{"compound": "trigonal Mg4NiO5", "space_group": "No. 164", "method": "r2SCAN+U", "maximum local moment m_max [Bohr magnetons]": 1.68, "magnetization [T]": 0.00, "energetic preference for ferromagnetism over the lowest-lying alternative ordering [meV per magnetic atom]": -90}
{"compound": "cubic NiIr2S4", "space_group": "No. 227", "method": "DFT-r2SCAN", "maximum local moment m_max [Bohr magnetons]": 0.89, "magnetization [T]": 0.00, "magnitude of the spin polarisation of the Fermi-level density of states [%]": 0.00, "energetic preference for ferromagnetism over the lowest-lying alternative ordering [meV per magnetic atom]": -39}
{"compound": "trigonal Co4Nb2O9", "space_group": "No. 165", "method": "r2SCAN+U", "maximum local moment m_max [Bohr magnetons]": 2.59, "magnetization [T]": 0.00, "energetic preference for ferromagnetism over the lowest-lying alternative ordering [meV per magnetic atom]": -4, "expt.": "ordered moment 2.82 μB (trigonal corundum-derived, for Co, 5 K, single crystal neutron diffraction)"}
{"compound": "monoclinic Bi2MnTiO6", "space_group": "No. 7", "method": "r2SCAN+U", "maximum local moment m_max [Bohr magnetons]": 4.11, "magnetization [T]": 0.00, "energetic preference for ferromagnetism over the lowest-lying alternative ordering [meV per magnetic atom]": -1}
{"compound": "rhombohedral Fe2Al2SiTe2", "space_group": "No. 166", "method": "DFT-r2SCAN", "maximum local moment m_max [Bohr magnetons]": 2.11, "magnetization [T]": 0.00, "magnitude of the spin polarisation of the Fermi-level density of states [%]": 0.00, "energetic preference for ferromagnetism over the lowest-lying alternative ordering [meV per magnetic atom]": -70}
{"compound": "tetragonal vanadium(IV) oxide", "space_group": "No. 87", "method": "DFT-r2SCAN", "maximum local moment m_max [Bohr magnetons]": 0.79, "magnetization [T]": 0.32, "energetic preference for ferromagnetism over the lowest-lying alternative ordering [meV per magnetic atom]": 11}
{"compound": "hexagonal Ti5Sb3", "space_group": "No. 193", "method": "DFT-r2SCAN", "maximum local moment m_max [Bohr magnetons]": 0.49, "magnetization [T]": 0.13, "magnitude of the spin polarisation of the Fermi-level density of states [%]": 28, "energetic preference for ferromagnetism over the lowest-lying alternative ordering [meV per magnetic atom]": 5}
{"compound": "monoclinic RbScTiV2O8", "space_group": "No. 8", "method": "r2SCAN+U", "remark": "the magnetic order is undecided", "maximum local moment m_max [Bohr magnetons]": 0.81, "magnetization [T]": 0.15, "energetic preference for ferromagnetism over the lowest-lying alternative ordering [meV per magnetic atom]": 0.0}
{"compound": "rhombohedral FeAl2(PO4)3", "space_group": "No. 167", "method": "r2SCAN+U", "remark": "the magnetic order is undecided", "maximum local moment m_max [Bohr magnetons]": 4.10, "magnetization [T]": 0.29, "energetic preference for ferromagnetism over the lowest-lying alternative ordering [meV per magnetic atom]": 0.0}
{"compound": "orthorhombic SrMn2OTe2", "space_group": "No. 59", "method": "r2SCAN+rVV10", "maximum local moment m_max [Bohr magnetons]": 3.65, "magnetization [T]": 0.00, "energetic preference for ferromagnetism over the lowest-lying alternative ordering [meV per magnetic atom]": -220}
{"compound": "LiMgMn2GeAs", "space_group": "Pmm2", "method": "DFT-r2SCAN", "maximum local moment m_max [Bohr magnetons]": 4.05, "magnetization [T]": 0.00, "energetic preference for ferromagnetism over the lowest-lying alternative ordering [meV per magnetic atom]": -343}
{"compound": "Sr4Ta3VO12", "space_group": "P4/mnc", "method": "DFT-r2SCAN", "maximum local moment m_max [Bohr magnetons]": 1.84, "magnetization [T]": 0.09, "magnitude of the spin polarisation of the Fermi-level density of states [%]": 100, "energetic preference for ferromagnetism over the lowest-lying alternative ordering [meV per magnetic atom]": 8}